{"compound": "InScO3", "space_group": "P63/mmc", "method": "DFT-PBE", "remark": "doubtful: it includes the strain energy of another functional's geometry", "energy of formation [eV/atom]": -2.5}
{"compound": "Ca2ZrPbO6", "space_group": "P4/mmm", "method": "DFT-PBE", "energy of formation [eV/atom]": -2.3}
{"compound": "MnTe", "space_group": "P63/mmc", "method": "DFT-PBEsol", "energy of formation [eV/atom]": 0.0, "observed": "formation enthalpy -109 kJ/mol (at 298 K, from electromotive forces at 300–450 K)"}
{"compound": "TaNb3O8", "space_group": "P2/m", "method": "DFT-PBE", "remark": "doubtful: it includes the strain energy of another functional's geometry", "energy of formation [eV/atom]": -2.7}
{"compound": "rhombohedral Bi2Se3", "space_group": "R-3m", "method": "r2SCAN+rVV10", "energy of formation [eV/atom]": -0.4, "observed": "formation enthalpy -139 kJ/mol (at 298 K, by electromotive force measurements)"}
{"compound": "TaNb5As3P3", "space_group": "Cm", "method": "DFT (r2SCAN)", "energy of formation [eV/atom]": -0.9}
{"compound": "Hg2CdSTe2", "space_group": "Imm2", "method": "DFT-PBE", "energy of formation [eV/atom]": -0.3}
{"compound": "LiAg2Ge", "space_group": "Fm-3m", "method": "SCAN", "energy of formation [eV/atom]": -0.2}
{"compound": "BaCu3Ga4", "space_group": "P4/mmm", "method": "DFT (LDA)", "remark": "doubtful: it includes the strain energy of another functional's geometry", "energy of formation [eV/atom]": -0.2}
{"compound": "PbGe2Se3", "space_group": "P-3m1", "method": "DFT-PBE", "energy of formation [eV/atom]": -0.3}
{"compound": "WReS4", "space_group": "P-6m2", "method": "r2SCAN+D3(BJ)", "energy of formation [eV/atom]": -0.7}
{"compound": "MoZr2C2N", "space_group": "P3m1", "method": "PET-OMAD-S (machine-learned potential)", "energy of formation [eV/atom]": -0.9}
{"compound": "Ag4In7Sb", "space_group": "R3m", "method": "WC", "remark": "doubtful: it includes the strain energy of another functional's geometry", "energy of formation [eV/atom]": 0.0}
{"compound": "ScSr2VO6", "space_group": "P4/mmm", "method": "DFT-PBEsol", "energy of formation [eV/atom]": -3.1}
{"compound": "InBNSb", "space_group": "P3m1", "method": "r2SCAN+rVV10", "remark": "doubtful: it includes the strain energy of another functional's geometry", "energy of formation [eV/atom]": 0.0}
{"compound": "Cd2Hg3Se2Te3", "space_group": "Cm", "method": "DFT-PBE", "energy of formation [eV/atom]": -0.3}
{"compound": "CaSe3", "space_group": "Pmm2", "method": "SevenNet-0 (machine-learned potential)", "energy of formation [eV/atom]": -0.9}
{"compound": "Sr4WFe3O12", "space_group": "P4/mmm", "method": "MS2", "remark": "doubtful: it includes the strain energy of another functional's geometry", "energy of formation [eV/atom]": -2.4}
{"compound": "PbSi2C2Sn", "space_group": "P3m1", "method": "DFT-PBE", "remark": "doubtful: it includes the strain energy of another functional's geometry", "energy of formation [eV/atom]": 0.1}
{"compound": "Ba3GeSe4", "space_group": "Pm-3m", "method": "revPBE", "energy of formation [eV/atom]": -1.4}
{"compound": "K2Pb2PSb", "space_group": "P3m1", "method": "PW91", "remark": "doubtful: it includes the strain energy of another functional's geometry", "energy of formation [eV/atom]": -0.3}
{"compound": "PbSrZr2O6", "space_group": "P4/mmm", "method": "DFT-PBEsol", "energy of formation [eV/atom]": -2.9}
{"compound": "VWCr2N2", "space_group": "P4mm", "method": "DFT (r2SCAN)", "remark": "doubtful: it includes the strain energy of another functional's geometry", "energy of formation [eV/atom]": -0.5}
{"compound": "Sr2ZrTiO6", "space_group": "Fm-3m", "method": "AM05", "remark": "doubtful: it includes the strain energy of another functional's geometry", "energy of formation [eV/atom]": -3.3}
{"compound": "Hf2SiGeO8", "space_group": "Imm2", "method": "DFT (LDA)", "remark": "doubtful: it includes the strain energy of another functional's geometry", "energy of formation [eV/atom]": -3.2}
{"compound": "Zn5Ga3", "space_group": "R-3m", "method": "DFT-PBEsol", "energy of formation [eV/atom]": 0.0}
{"compound": "TaZrCN", "space_group": "P3m1", "method": "DFT-PBEsol", "energy of formation [eV/atom]": -0.8}
{"compound": "ordered Sn0.625Ge0.375O", "space_group": "Imm2", "method": "rVV10", "energy of formation [eV/atom]": -1.4}
{"compound": "PtCuAl4", "space_group": "P4/mmm", "method": "WC", "remark": "doubtful: it includes the strain energy of another functional's geometry", "energy of formation [eV/atom]": -0.3}
{"compound": "Co4N", "space_group": "Pm-3m", "system": "spins ferromagnetic", "method": "DFT (LDA)", "remark": "doubtful: it includes the strain energy of another functional's geometry", "energy of formation [eV/atom]": 0.0}
{"compound": "Ag6SnSb", "space_group": "Pmm2", "method": "DFT (LDA)", "remark": "doubtful: it includes the strain energy of another functional's geometry", "energy of formation [eV/atom]": 0.1}
{"compound": "PdNiGe2", "space_group": "Pmn21", "method": "PET-OMat-S (machine-learned potential)", "energy of formation [eV/atom]": -0.3}